HSE06@PBE run on La2YAl3O9 in Cmmm finished: computed min. direct gap = 5.258 eV
PBE run on tetragonal PbTiO3 in P4mm finished: V/N = 14 Å^3/atom [experiment: volume = 12.66 Å³/atom (90 K, diffraction)]
PBE run on Hf3TiN4 in I4/mmm, +1.2% biaxial strain in the (001) plane finished: unit-cell parameter a = 4.536 Å, cell parameter along the c axis = 8.907 Å, crystallographic density Dx = 11.59 g/cc, mean NN distance = 2.226 Å, d_min(N–first shell) = 2.222 Å, longest N bond length in the first coordination shell = 2.268 Å
PBEsol run on GaBP2 in R3m finished: V/N = 16 Å^3/atom
PBE run on K2TeBr6 in P4/mnc finished: heat of formation = -1.1 eV atom⁻¹
PBEsol0 run on AgReO4 in I41/a finished: computed bandgap = 4.6 eV
r2SCAN run on In2SeS, nanosheet finished: lowest zone-center optical phonon frequency (negative if imaginary) = 41.71 1/cm
PBEsol run on RuFe2Pt in P4/mmm, under biaxial strain of +0.5% in the (001) plane finished: net magnetic moment μ = 0.0 Bohr magnetons per atom